Computed values

We ran HSEsol on NiAl (space group P213) and found that its theoretical band gap is 0.00 eV. Experiment gives NiAl (CsCl structure, Pm-3m) a band gap of 0 eV (metallic, no gap).
When NaIn2BiI6 (space group R3) is calculated with HISS (remark: doubtful), the electron effective mass is 0.72 electron masses.
When SbScS2Te (space group Cm) is calculated with r²SCAN+D3(BJ), the mean distance from S to its 3 nearest neighbours is 2.594 Å.
We ran TM on C40 TiSi2 (space group P6222) and found that its volume is 13.8 Å³ per atom. Experiment gives TiSi2 (Fddd) a volume of 14.14 Å³/atom (diffraction).
When MgHg2ZnTe4 (space group P3m1) is calculated with PET-OMat-S+D3(BJ) (machine-learned potential), the bulk modulus is 40 GPa.
We ran OFR2 on Al2Se2Te (space group I41md) and found that its volume is 28.1 Å³ per atom.
When CoNi2InSb (space group P3m1) is calculated with MS-PBEl, the volume is 15.2 Å³ per atom.
We ran rVV10 on Bi2Sb2S3Te3 (space group R-3m) (+6.75% shear strain between [1-100] and [0001]) (remark: without LO-TO splitting) and found that its highest zone-center phonon is 235 cm⁻¹.